Computed values

Formula	Space group	Case	measured	Theory	Remark	Highest zone-center phonon frequency [cm⁻¹]
Mn2Cd2SeTe3	P3m1	-	-	SevenNet-l3i5 (machine-learned potential)	without LO-TO splitting	165
hcp Hf	-	-	-	AM05	without LO-TO splitting	103
MoSSe	-	two-dimensional crystal	-	GGA-PBE	without LO-TO splitting	427
NiSi3P4	I-42m	P = 6 GPa	-	r2SCAN meta-GGA	without LO-TO splitting	536
Mn2NAs	P-6m2	-	-	SevenNet-l3i5 (machine-learned potential)	without LO-TO splitting	582
hexagonal diamond Si	P63/mmc	-	highest zone-centre phonon = 516 cm⁻¹ (4-layer polytype, powder, Raman at room temperature)	GFN1-xTB (tight binding)	without LO-TO splitting	439
AlGaNP	P3m1	+1% strain applied along the [0001] axis	-	PET-OMat-S (machine-learned potential)	without LO-TO splitting	515
fluorite MgF2	Fm-3m	-	MgF2 (P42/mnm): highest zone-centre phonon = 515 cm⁻¹ (polarized Raman scattering at room temperature)	DFT-LDA	without LO-TO splitting	412